Computed values

Formula & Space group & System & measured & Theory & Volume [Å3/atom] \\
\hline
LuFeBe4 & P-6m2 & NM calculation & - & DFT-r2SCAN & 11.5 \\
Fe2O(AsO4) & I4_1/amd & - & - & DFT-r2SCAN & 12.1 \\
BeB6As3 & R-3 & - & - & DFT-r2SCAN & 12.2 \\
Sr2NiIrO6 & R-3 & - & - & r²SCAN+U & 12.2 \\
GeTa2O6 & C2/c & - & - & DFT-PBE & 13.0 \\
gadolinium fluorosulfide & P4/nmm & - & volume = 16.75 Å³/atom (diffraction) & r²SCAN+rVV10 & 16.6 \\
Ca2AsCl & R-3m & - & - & DFT-r2SCAN & 26.6 \\
TlBiGe3Te5 & R3m & - & - & r²SCAN+rVV10 & 29.7 \\
lithium cobalt arsenate & Imma & - & - & r²SCAN+U & 9.9 \\
tungsten diphosphide & C2/m & - & volume = 14.60 Å³/atom (diffraction) & DFT-PBE & 14.8 \\
monocalcium aluminate & P2_1/m & - & CaAl2O4 (P21/c): volume = 12.73 Å³/atom (diffraction) & DFT-r2SCAN & 10.3 \\
Mn2NiGe2 & Pmma & - & - & DFT-r2SCAN & 14.3 \\